Calculated properties

Q: What does PET-MAD-S 1.6+D3(BJ) (machine-learned potential) give for Mo4S5Se3 [Cm] (-3.6% biaxial strain in the (100) plane)?
A: The mean atomic volume is 18 Å³/atom.

Q: What does vdW-DF2 give for YMo₆S₈ [R3̄, #148] (remark: doubtful)?
A: The electronic density of states near the Fermi level (within about 0.4 eV) is 0.299 states/eV per atom.

Q: What does PW91 give for a sheet of HgGeTe2?
A: The calculated band-gap energy is 0.0 eV.

Task: estimate the GGA-PBE result for Sr₄AuInN₂ [Amm2, #38].
Answer: electronic density of states near the Fermi level (within about 0.2 eV) 0.286 states/eV per atom

Task: estimate the GGA-PBE result for ordered In₀.₂₅Ga₀.₇₅P [Amm2, #38].
Answer: ΔH_f -0.4 eV atom⁻¹

Q: What does GGA-PBEsol give for GdNi₅ [P6/mmm, #191] (uniaxial strain ∥ [112̄0]: -3%)?
A: The a is 4.834 Å, the length of lattice vector c is 3.926 Å, the D_calc is 9.630 g/cm3, the mean distance to the closest neighbouring atom is 2.435 Å, the minimum distance from Ni to its nearest neighbors is 2.340 Å and the longest Ni–neighbour distance in the first coordination sphere is 2.425 Å.
As measured, unstrained GdNi5 (CaCu5 type, P6/mmm) has a = 4.906, c = 3.968 Å and a density of 9.07 g/cm³ (X-ray density from lattice constants).

Q: What does EAM (force field) give for Pd₃Al [Pm3̄m, #221]?
A: The softest optical mode frequency at q = 0 (negative if unstable) is 116.8 cm^-1.

Q: What does GGA-PBEsol give for cubic perovskite RbZnF3 [Pm-3m]?
A: The calculated band-gap energy is 3.7 eV.

Q: What does BLYP give for rocksalt scandium nitride?
A: The longitudinal sound velocity v_l (polycrystalline) is 9.587 km/s, the transverse sound velocity v_t of the polycrystalline aggregate is 5.962 km/s and the Debye temperature from elastic constants is 857.7 K.
As measured, ScN (Fm-3m) has a Debye temperature of 721 K.

Task: estimate the PBE0 result for beta-copper(I) chloride.
Answer: calculated lowest direct bandgap 2.446 eV
When CuCl (sphalerite, F-43m) is measured, the band gap is 3.4 eV (4.2 K, direct).

Task: estimate the GGA-PBE result for MgPb₂TeO₆ [Fm3̄m, #225] ((001) in-plane biaxial strain of +0.5%).
Answer: softest optical mode frequency at q = 0 (negative if unstable) -115.0 cm^-1

Task: estimate the PBE+D3(BJ) result for In2SbBi [R3m] (-1.6% biaxial strain in the (0001) plane).
Answer: strain energy 4.648 meV per atom and mean in-plane stress σ_∥ (positive = tensile) -1.275 GPa

Task: estimate the GGA-PBEsol result for AgTaN₂ [R3̄m, #166].
Answer: a 3.121 Å, length of lattice vector c 17.55 Å, D_calc 10.66 g/cm3 and mean distance to the closest neighbouring atom 2.217 Å
When it is measured, a = 3.141, c = 18.81 Å (powder).

Q: What does SevenNet-0 (machine-learned potential) give for Cu₂SnGeO₆ [R3, #146] (remark: without LO-TO splitting)?
A: The highest-frequency Γ mode without LO–TO splitting is 569 cm^-1.

Task: estimate the r²SCAN result for ordered NiSi₀.₂₅Ge₀.₇₅ [Pmn2₁, #31] (uniaxial strain ∥ [001]: -3%).
Answer: a 3.443 Å, lattice constant b 10.66 Å, length of lattice vector c 5.576 Å, D_calc 7.801 g/cm3, mean distance to the closest neighbouring atom 2.305 Å and minimum distance from Si to its nearest neighbors 2.257 Å

Task: estimate the optB86b-vdW result for a freestanding sheet of Ta₃SnS₈.
Answer: workfunction 5.3 eV